{"formula": "rhombohedral tetraaluminium tricarbide(11-20)", "case": "8.4 Å slab", "xc": "PET-MAD-S 1.6 (machine-learned potential)", "surface energy [J/m2]": 2.01}
{"formula": "RhAl3", "sg": "P4/mmm", "case": "Au on the Rh site (Au_Rh), 1/8 substitution", "xc": "DFT (PBE)", "density of states within about 0.4 eV of the Fermi level [states/eV per atom]": 0.406}
{"formula": "La3TiAl2O9", "sg": "P-3m1", "xc": "SevenNet-0 (machine-learned potential)", "energy of formation [eV/atom]": -3.29}
{"formula": "In5GaAs6", "sg": "Amm2", "case": "neutral In vacancy (V_In) (next to 6 As, 1 Ga and 1 In), 24-atom supercell, elemental reference states", "xc": "revPBE", "remark": "doubtful: it includes the strain energy of another functional's geometry", "defect formation energy [eV]": 0.41}
{"formula": "AlN", "sg": "Fm-3m", "case": "(001) surface, 10.1 Å film", "xc": "DFT-LDA", "computed band gap [eV]": 3.59, "experimental value": "bulk AlN (2H wurtzite, P63mc): band gap 6.3 eV (direct)"}
{"formula": "MoSi3C4(11-20)", "sg": "P3m1", "case": "4.6 Å slab", "xc": "rev-vdW-DF2", "density of states within about 0.2 eV of the Fermi level [states/eV per atom]": 0.298}
{"formula": "TiMoCo6", "sg": "P-6m2", "case": "neutral interstitial H atom (H_i), cell size N_atoms = 24", "xc": "DFT (PBEsol)", "density of states within about 0.4 eV of the Fermi level [states/eV per atom]": 1.014}
{"formula": "CaBe2As2", "sg": "P-3m1", "xc": "DFT-LDA", "energy of formation [eV/atom]": -0.67}
{"formula": "alpha-magnesium dihydride", "sg": "P42/mnm", "xc": "PET-OMat-S (machine-learned potential)", "volume [Å³/atom]": 10.2, "experimental value": "volume 10.27 Å³/atom (diffraction)"}
{"formula": "Cs2Zn2Cl3Br3", "sg": "P-6m2", "xc": "PET-OMAD-S (machine-learned potential)", "elastic constant C44 [GPa]": 2.70, "highest zone-centre vibration of the computed cell [cm⁻¹]": 250.6}
{"formula": "Y3In3AlGaN8", "sg": "Cm", "xc": "DFT (PBEsol)", "remark": "doubtful: it includes the strain energy of another functional's geometry", "energy of formation [eV/atom]": -0.73}
{"formula": "WMo", "case": "(001)-cut slab, around 13 Å thick, {110} surface in the parent cubic setting, substitutional Ta on the outermost Mo sites", "xc": "DFT (PBEsol)", "mean distance to the nearest neighbour [Å]": 2.692, "height between the outermost atoms [Å]": 11.25}
{"formula": "Zn3S2Se", "sg": "P3m1", "case": "(11-20) surface, 3.9 Å film", "xc": "DFT (PBEsol)", "ionization energy [eV]": 5.98}
{"formula": "CuPt-ordered Ga2PAs", "sg": "R3m", "case": "Pb on the Ga site (Pb_Ga) (next to 3 As and 1 P), 1/14 substitution", "xc": "DFT (PBE)", "computed widest gap near the Fermi level [eV]": 0.335, "computed gap between filled and empty levels [eV]": 0.000, "experimental value": "undoped GaP0.5As0.5 (alloy, F-43m): band gap 2.05 eV"}
{"formula": "orthorhombic germanium(II) sulfide", "sg": "Pnma", "case": "2D form, 2-layer", "xc": "DFT-LDA", "ionization energy [eV]": 5.12, "experimental value": "GeS (orthorhombic layered, Pnma): ionisation energy 5.74 eV (XPS)"}
{"formula": "B2NAs", "sg": "P-4m2", "case": "Te on the As site (Te_As), 1/8 substitution", "xc": "DFT (PBEsol)", "remark": "doubtful: it includes the strain energy of another functional's geometry", "substitution energy [eV]": 3.62}
{"formula": "AlInGa2P3As", "sg": "Pm", "case": "neutral As vacancy, 32-atom cell, from the pure elements", "xc": "PBE+D3", "remark": "doubtful: it includes the strain energy of another functional's geometry", "defect formation energy [eV]": 2.37}
{"formula": "MgZnO2(001)", "sg": "I41/amd", "case": "6.5 Å slab", "xc": "HSE06@PBE", "ionization energy [eV]": 5.93}
{"formula": "ε-tantalum(III) nitride", "sg": "P-62m", "xc": "DFT (PBE)", "density of states within about 0.2 eV of the Fermi level [states/eV per atom]": 0.099}
{"formula": "Zr4Co2FeNiIn2", "sg": "Amm2", "xc": "DFT (PBEsol)", "density of states within about 0.4 eV of the Fermi level [states/eV per atom]": 0.906, "energy of mixing from Zr2CoNiIn and Zr2CoFeIn in the Cmmm structure [meV/atom]": 8.136}
{"formula": "LaYNb2O8", "sg": "C2", "xc": "DFT-LDA", "lattice constant a [Å]": 7.038, "lattice constant b [Å]": 11.01, "lattice constant c [Å]": 5.063}
{"formula": "InGaPAs", "sg": "P1", "case": "neutral native Ga interstitial (Ga_i), 24-atom supercell, elemental reference states", "xc": "PBE+D3(BJ)", "remark": "doubtful: it includes the strain energy of another functional's geometry", "defect formation energy [eV]": 2.21}
{"formula": "6R-CaSi2", "sg": "R-3m", "case": "(11-20) surface, 7.7 Å film", "xc": "DFT (PBEsol)", "work function [eV]": 3.57}
{"formula": "K4HgAs2", "sg": "R-3m", "xc": "GW (G0W0 from PBE)", "computed band gap [eV]": 1.57}
{"formula": "Sr2SnS4", "sg": "Ama2", "xc": "DFT (PBE)", "computed widest gap near the Fermi level [eV]": 2.468, "computed gap between filled and empty levels [eV]": 2.468}
{"formula": "magnesium monoxide (MgO)", "case": "(001) face, 12.6 Å slab", "xc": "DFT (PBEsol)", "ionization energy [eV]": 5.27, "experimental value": "MgO (Fm-3m): ionisation energy 6.7 eV (MIES)"}
{"formula": "Ba3Cd2Sb4(010)", "sg": "C2/m", "case": "9.9 Å slab", "xc": "DFT (PBEsol)", "remark": "doubtful", "work function [eV]": 3.39}
{"formula": "boron nitride (BN)", "sg": "P-6m2", "case": "2D form, 3-layer", "xc": "hybrid DFT (HSE06)", "electron affinity [eV]": 0.85, "experimental value": "BN (cubic, F-43m): electron affinity -0.3 eV"}
{"formula": "Bi4Se5Te", "sg": "C2/m", "xc": "PBE+D3(BJ)", "volume [Å³/atom]": 29.0}
{"formula": "Ti4N4Cl3Br", "sg": "Fmm2", "case": "2D form, 1-layer", "xc": "PET-OMat-S+D3(BJ) (machine-learned potential)", "cleavage energy [J/m2]": 0.27}
{"formula": "Hf4SSe6Te", "sg": "Pm", "case": "neutral Te interstitial, 24-atom cell, from the pure elements", "xc": "LAK", "remark": "doubtful: it includes the strain energy of another functional's geometry", "defect formation energy [eV]": 4.34}
{"formula": "WMo2C3", "sg": "P-6m2", "case": "neutral C vacancy (next to 6 Mo), 24-atom cell", "xc": "DFT (r2SCAN)", "density of states within about 0.4 eV of the Fermi level [states/eV per atom]": 0.316}